- HfSc2Ca3As6 (C2/m), (010) slab, 11.8 Å thick layer: DFT (r2SCAN) electron affinity 3.51 eV
- MgAu2Bi (P4/mmm), (110) surface, 12.1 Å film: HSE12s (remark: doubtful) density of states within about 0.2 eV of the Fermi energy 0.261 states/eV per atom
- Mg2Cu4SiGeSe3S5 (Cm): DFT (PBEsol) E_f -0.61 eV atom⁻¹
- Ni3Pt2Co (Cm), (010) slab, 5.3 Å thick layer: DFT (PBEsol) (remark: doubtful: the cells may differ in a second way, such as a distortion that only some of them made, so their differences needn't come from the stated change) surface energy γ 2.38 J m⁻²
- NiPt5Co4 (P4/mmm), (110) slab, 7.5 Å thick layer: AM05 work function φ 4.99 eV
- barium monoaluminate (Ama2), neutral V_Ba defect, supercell size: 42 atoms: mBEEF total spin moment per cell 2 μB, maximum site-projected spin moment 0.304 μB
- AlGaSc (Pnma), (100) slab, 9.9 Å thick layer: DFT (LDA) density of states within about 0.2 eV of the Fermi energy 0.782 states/eV per atom
- Ga3AlRh4Ge2 (Cm): DFT (r2SCAN) D_calc 8.522 g/cm^3, mean NN distance 2.507 Å, length of lattice vector a 12.66 Å, cell length b 4.133 Å, c 7.160 Å, ∠(a, c) of the conventional cell 124.4 degrees
- Mo3As (Pm-3n): DFT (r2SCAN) density of states within about 0.4 eV of the Fermi energy 0.632 states/eV per atom, G_H 96.45 GPa, VRH Young's modulus 256.4 GPa, elastic tensor component C11 399.0 GPa, elastic tensor component C12 175.2 GPa, elastic tensor component C44 87.33 GPa
- TiZr3S4Se4 (Cm): r2SCAN+D3(BJ) mean Zr–neighbor distance (6 nearest neighbors) 2.616 Å, mean Ti–neighbor distance (6 nearest neighbors) 2.523 Å
- Sc5AuAl4 (P4/mmm), (110) surface, 7.1 Å film: DFT (PBEsol) computed band gap E_g 0.00 eV
- stannite Cu2HgGeTe4 (I-42m): DFT (PBEsol) (remark: without LO-TO splitting) maximum zone-center phonon frequency (no LO-TO splitting) 220 cm^-1
- Ni4W3MoV8 (I4/mmm): HSE12 (remark: doubtful: the cells may be in different spin or electronic states, so their differences needn't come from the stated change) volume per atom 13.1 Å³ per atom
- InGa2AlP4 (P-42m): WC (remark: doubtful: it includes the strain energy of another functional's geometry) E_f -0.39 eV atom⁻¹
- LaIr4Ge6 (I-42m), (001) surface, 8.9 Å film: optB88-vdW (remark: doubtful: it includes the strain energy of another functional's geometry) surface energy γ 1.15 J m⁻²
- Ni5AgTe8 (I-4m2), neutral Ag_Ni defect (4-fold site), 28-atom simulation cell, with respect to the elemental phases: DFT (r2SCAN) defect formation enthalpy ΔH_f 0.21 eV
- Sr2CN2F2 (P-3m1): DD-PBE0 computed largest E_g near the Fermi energy 6.885 eV, computed energy gap between occupied and unoccupied states 6.885 eV
- SnAg5 (Cmmm), (010) slab, 12.1 Å thick layer: DFT (PBEsol) density of states within about 0.2 eV of the Fermi energy 0.389 states/eV per atom
- SrV2O6 (C2/c), (001) surface, 8.4 Å film: vdW-DF2 (remark: doubtful: it includes the strain energy of another functional's geometry) surface energy γ 0.45 J m⁻²
- AgNiMg2 (Fm-3m), (110) slab, 8.9 Å thick layer: DFT (PBEsol) work function φ 3.99 eV
- NbPdSi (Pnma), Ni substituting for Pd, 1 in 8: PET-OMat-S (machine-learned potential) energy of substitution 0.08 eV
- PtTiSi2 (Pmn21), (100) slab, 6.0 Å thick layer: hybrid DFT (HSE06) computed band gap E_g 0.00 eV
- Sm3SbO3 (C2/m): DFT (PBEsol) length of lattice vector a 13.68 Å, cell length b 3.808 Å, c 12.10 Å, D_calc 7.509 g/cm^3, mean NN distance 2.402 Å, ∠(a, c) of the conventional cell 119.4 degrees; vs measured: a = 13.332, b = 3.95, c = 11.919 Å (293 K, X-ray diffraction, on the paper's own axes)
- Ni2Nb (P63/mmc): optB88-vdW (remark: doubtful: it includes the strain energy of another functional's geometry) E_f -0.20 eV atom⁻¹
- VMo3Te8 (Pmm2): rVV10 length of lattice vector a 3.608 Å, cell length b 14.01 Å, c 6.275 Å
- Al3Ga2In2P7 (P1), neutral In_Ga defect (site 2 of 2), supercell size: 28 atoms: TM computed largest E_g near the Fermi energy 1.481 eV, computed energy gap between occupied and unoccupied states 1.481 eV
- cubic BaZrO3 (Pm-3m), Pd substituting for Zr, 1 in 8: LDA+U computed largest E_g near the Fermi energy 1.141 eV, computed energy gap between occupied and unoccupied states 1.141 eV; vs measured: undoped BaZrO3 (cubic perovskite, Pm-3m): band gap 5.3 eV
- Pb2STe (C2/m), (001) surface, 21.5 Å film: PET-MAD-S 1.6 (machine-learned potential) surface energy γ 0.29 J m⁻²
- SrRu2P2 (I4/mmm), Pd substituting for Ru, 1 in 10: r2SCAN+rVV10 energy of substitution 0.39 eV
- Y2CF2 (P-3m1), (11-20) slab, 10.9 Å thick layer: DFT (PBEsol) electron affinity 1.99 eV
- Ga6PSb5 (Pm): GAM density of states within about 0.4 eV of the Fermi energy 0.066 states/eV per atom
- RbK2Ag3Sb2 (R-3m), neutral Rb vacancy, 32-atom cell, from the pure elements: DFT (PBEsol) defect formation enthalpy ΔH_f 2.08 eV